We ran DFT (LDA) on In$_{3}$P$_{2}$As (No. 156) (-2% biaxial strain in the (0001) plane) and found that its volume is 24.8 Å³ per atom. We ran DFT (LDA) on SrCa$_{6}$Si (No. 123) and found that its volume is 32.3 Å³ per atom. When unstrained Ru (P63/mmc) is measured, the volume is 13.57 Å³/atom (diffraction). When hcp Ru (P63/mmc) (-1% biaxial strain in the (0001) plane) is calculated with optB88-vdW, the volume is 13.8 Å³ per atom. We ran DFT (PBEsol) on Si3Ge2Sn (Imm2) (-2.4% biaxial strain in the (001) plane) and found that its volume is 22.3 Å³ per atom. We ran SevenNet-0 (machine-learned potential) on In$_{2}$GaAlSb$_{4}$ (No. 156) (-1.2% biaxial strain in the (11-20) plane) and found that its volume is 32.9 Å³ per atom. We ran DFT (r2SCAN) on Si$_{7}$C$_{6}$Ge (No. 8) and found that its volume is 12.1 Å³ per atom. We ran SevenNet-l3i5 (machine-learned potential) on Cu$_{2}$Mn$_{2}$AsPb (No. 99) and found that its volume is 16.1 Å³ per atom. When NbSnC$_{2}$ (No. 160) is calculated with PET-OMAD-S (machine-learned potential), the volume is 15.0 Å³ per atom. We ran revPBE on Pb$_{3}$Ti$_{2}$ZrO$_{9}$ (No. 123) and found that its volume is 13.5 Å³ per atom. We ran DFT (r2SCAN) on InGaP$_{2}$ (No. 31) (-1.5% biaxial strain in the (001) plane) and found that its volume is 22.5 Å³ per atom. We ran PET-MAD-S 1.6 (machine-learned potential) on Sn$_{3}$GeO$_{8}$ (No. 71) and found that its volume is 11.4 Å³ per atom. When GdYAl4 (F-43m) is calculated with DFT (PBE), the volume is 20.5 Å³ per atom. When TiAuCu$_{2}$ (No. 123) (-2% biaxial strain in the (001) plane) is calculated with DFT (PBEsol), the volume is 13.9 Å³ per atom. We ran DFT (PBE) on TaNbTiSi$_{6}$ (No. 3) and found that its volume is 14.5 Å³ per atom. When Li$_{3}$MnF$_{7}$ (No. 160) is calculated with PBE+U, the volume is 13.1 Å³ per atom. When Pd$_{2}$Ni$_{2}$SiGe$_{3}$ (No. 6) is calculated with PET-OMat-S (machine-learned potential), the volume is 14.8 Å³ per atom.